Simulation summary

Cd3SnSe3Te (Amm2), on the lattice of Pb3SnSe3Te / r2SCAN / calculated energy band gap 0.00 eV
monoclinic Ag<sub>2</sub>Sr<sub>2</sub>SeTeF<sub>2</sub> (Cm, No. 8) / PBEsol / E<sub>f</sub> -2.00 eV/atom
CuFeCoSnGe (Pmma), spins parallel / HSE06 / total magnetic moment per atom 0.34 Bohr magnetons per atom
orthorhombic YSeCl (Pmmn, No. 59) / r2SCAN50 / calculated energy band gap 5.76 eV
monoclinic C<sub>4</sub>H<sub>10</sub> (P2<sub>1</sub>/c, No. 14), external pressure of 3 GPa / rVV10 / conduction-band effective mass 1.80 mₑ
monoclinic Hg<sub>2</sub>PdK<sub>2</sub>Cl<sub>8</sub> (C2/m, No. 12), +1.5% biaxial strain parallel to (100) / PBEsol / harmonic mean of the directional hole effective masses 2.674 mₑ / strain energy per atom 0.578 meV/atom / mean in-plane normal stress in the tension-positive convention 0.328 GPa
TiSn2S4Se2 (C2/m) / HSE06 / calculated lowest direct bandgap 1.308 eV
alpha-tantalum / r2SCAN / cell parameter a 3.305 angstrom / density 16.65 g/cm³ / mean nearest-neighbor separation 2.862 angstrom / minimum first-shell distance around Ta 2.862 angstrom / maximum first-shell bond length around tantalum 2.862 angstrom [measured: a = 3.306 Å (cubic, powder), density = 16.6 g/cm³ (bulk)]
trigonal Al<sub>3</sub>CoNi<sub>2</sub> (P3m1, No. 156) / WC / calculated energy band gap 0.00 eV
hexagonal AlZnNb<sub>4</sub>C<sub>2</sub> (P-6m2, No. 187) / MN15-L / optical reflectivity at a wavelength of 589 nm 42.66 % / refractive index at 589 nm 3.172 / extinction coefficient k at 589 nm 2.173 / refractive index at 193 nm 2.173 / extinction coefficient k at 193 nm 2.217
HfV2Ta6C6 (Immm) / PET-MAD-S 1.6 (machine-learned potential) / E<sub>f</sub> -0.69 eV/atom
rhombohedral Ga<sub>2</sub>Co<sub>4</sub>MnV (R-3m, No. 166), +1.5% biaxial strain parallel to (0001) / r2SCAN / cell parameter a 4.097 angstrom / length of lattice vector c 39.55 angstrom / density 8.335 g/cm³ / mean nearest-neighbor separation 2.429 angstrom / minimum first-shell distance around V 2.379 angstrom / maximum first-shell bond length around vanadium 2.520 angstrom
rhombohedral Zr<sub>3</sub>Y<sub>5</sub>N<sub>8</sub> (R-3m, No. 166) / PBEsol / mean atomic volume 13.2 Å3/atom
C14H24Si2 (C2/m) / HSE06+D3 / cell parameter a 13.91 angstrom / cell parameter along the b axis 10.52 angstrom / length of lattice vector c 5.583 angstrom / density 1.057 g/cm³ / mean nearest-neighbor separation 1.133 angstrom / conventional-cell β 107.1 deg [measured: a = 14.083, b = 10.649, c = 5.723 Å (single crystal, 173 K, single-crystal X-ray diffraction, on the paper's own axes)]
hexagonal PbZr<sub>2</sub>P (P6<sub>3</sub>/mmc, No. 194), -0.5% biaxial strain parallel to (10-10) / PET-MAD-S 1.6 (machine-learned potential) / mean atomic volume 22.0 Å3/atom
trigonal RuTiBaO<sub>6</sub> (P-31c, No. 163) / optPBE-vdW / total magnetic moment per atom 0.22 Bohr magnetons per atom
tetragonal HfCa<sub>2</sub>O<sub>4</sub> (I4/mmm, No. 139) / PBEsol / conduction-band effective mass 0.50 mₑ
cubic In<sub>3</sub>Cu (Pm-3m, No. 221) / PBEsol / calculated energy band gap 0.00 eV
PtPd2Cu9 (I4/mmm), I4/mmm order with 56% unlike pairs / MACE-MPA-0 (machine-learned potential) / E<sub>f</sub> -0.12 eV/atom
CH7N3O3 (P21/c) / r2SCAN (remark: doubtful) / conduction-band effective mass 8.91 mₑ
tetragonal BiSrK (P4/nmm, No. 129) / LDA / 50th-percentile optical transition energy 2.713 eV
L12 Co<sub>3</sub>Al, +3% biaxial strain parallel to (001) / LDA / m<sub>L</sub> (most magnetic element) 0.090 Bohr magnetons
hexagonal Al<sub>2</sub>FeNb<sub>6</sub> (P-62m, No. 189) / HSE06 / near-Fermi-level density of states (DOS, window half-width ≈ 0.2 eV) 0.464 states/eV per atom
FeS (P63/mmc) / PBEsol / calculated energy band gap 0.00 eV [measured: FeS (phase not stated): band gap = 0.1 eV]